First-principles data

Compound, Space group, System, Functional, Remark, Result, lab value
HgMnF5, P21/c, -, PBE+U, -, a 5.187 Å; cell parameter along the b axis 10.27 Å; c lattice constant 8.212 Å; conventional-cell β 99.90 °, -
Nb3CrCN2, I4mm, at 6 GPa, PBE, -, a 4.328 Å; c lattice constant 8.574 Å; volumetric mass density 7.668 g/cm^3; ⟨dNN⟩ 2.086 Å; mean bond length between the Cr site and its 5 nearest neighbours 2.130 Å, -
Ga3NPAs, P3m1, +2.4% (11-20) biaxial strain, PBEsol, -, a 3.736 Å; c lattice constant 9.347 Å; volumetric mass density 4.942 g/cm^3; ⟨dNN⟩ 2.190 Å; minimum first-shell coordination distance d_min of Ga 1.971 Å; longest Ga bond length in the first coordination shell 2.509 Å, -
VWO5, Pmn21, at 6 GPa, PBEsol, -, a 3.785 Å; cell parameter along the b axis 3.766 Å; c lattice constant 11.94 Å; volumetric mass density 6.140 g/cm^3; ⟨dNN⟩ 1.801 Å; d_avg (V site to first-shell neighbours) 1.628 Å, -
Li2TaNbO6, C2, -0.5% [010] uniaxial strain, PBE, -, a 5.107 Å; cell parameter along the b axis 9.674 Å; c lattice constant 5.146 Å; volumetric mass density 5.104 g/cm^3; ⟨dNN⟩ 1.985 Å; minimum first-shell coordination distance d_min of Nb 1.960 Å, -
Bi, Pmma, Pmma before structural optimization, PBEsol, -, a 6.342 Å; cell parameter along the b axis 3.221 Å; c lattice constant 3.255 Å; volumetric mass density 10.44 g/cm^3; ⟨dNN⟩ 3.216 Å; shortest interatomic distance involving Bi 3.216 Å, "Bi (rhombohedral, R-3m): density = 9.8 g/cm³ (298 K)"
Sr6Co3NiO12, P1, -, PBE+U, -, a 6.601 Å; cell parameter along the b axis 6.630 Å; c lattice constant 6.632 Å, -
La2IrFeO6, P2_1/c, -, PBE+U, -, a 5.575 Å; cell parameter along the b axis 5.751 Å; c lattice constant 9.679 Å; conventional-cell β 124.9 °, -
cubic Co3O4, -, -, PBEsol, not the ground state, a 7.981 Å; volumetric mass density 6.291 g/cm^3; ⟨dNN⟩ 1.900 Å; minimum first-shell coordination distance d_min of Co 1.899 Å; longest Co bond length in the first coordination shell 1.902 Å, "a = 8.076 Å (cubic spinel, powder XRD), density = 6.07 g/cm³ (288 to 298 K)"
NiPtAg6Cu8, Pm, +2.4% (010) biaxial strain, PBEsol, -, a 4.778 Å; cell parameter along the b axis 2.658 Å; c lattice constant 17.75 Å; volumetric mass density 10.42 g/cm^3; ⟨dNN⟩ 2.578 Å; minimum first-shell coordination distance d_min of Pt 2.593 Å, -
Sc3InN4, R-3m, -, PBEsol, -, a 3.202 Å; c lattice constant 31.04 Å; volumetric mass density 5.527 g/cm^3; ⟨dNN⟩ 2.243 Å, -
Sr3HfTiO7, I4mm, -, PBEsol, -, a 4.006 Å; c lattice constant 20.45 Å; volumetric mass density 6.085 g/cm^3; ⟨dNN⟩ 2.123 Å; minimum first-shell coordination distance d_min of Ti 1.917 Å; longest Ti bond length in the first coordination shell 2.003 Å, -
Ti3NbN4, P4/mmm, +1.2% [110] uniaxial strain, PBE, -, a 3.056 Å; c lattice constant 8.574 Å; volumetric mass density 6.066 g/cm^3; ⟨dNN⟩ 2.112 Å; minimum first-shell coordination distance d_min of N 2.100 Å; longest N bond length in the first coordination shell 2.187 Å, -
Sr2HfTiO6, Amm2, -0.75% (001) biaxial strain, r2SCAN, -, a 7.900 Å; cell parameter along the b axis 5.669 Å; c lattice constant 5.773 Å; volumetric mass density 6.391 g/cm^3; ⟨dNN⟩ 2.085 Å; minimum first-shell coordination distance d_min of O 1.871 Å, -
BaCaTi2O6, Amm2, -1.5% (001) biaxial strain, r2SCAN, -, a 7.701 Å; cell parameter along the b axis 5.495 Å; c lattice constant 5.672 Å; volumetric mass density 5.107 g/cm^3; ⟨dNN⟩ 2.029 Å; minimum first-shell coordination distance d_min of Ba 2.748 Å, -
AuInSn2, P4mm, -, PBEsol, -, a 3.382 Å; c lattice constant 8.140 Å; volumetric mass density 9.793 g/cm^3; ⟨dNN⟩ 3.045 Å; minimum first-shell coordination distance d_min of Au 2.958 Å; longest Au bond length in the first coordination shell 3.382 Å, -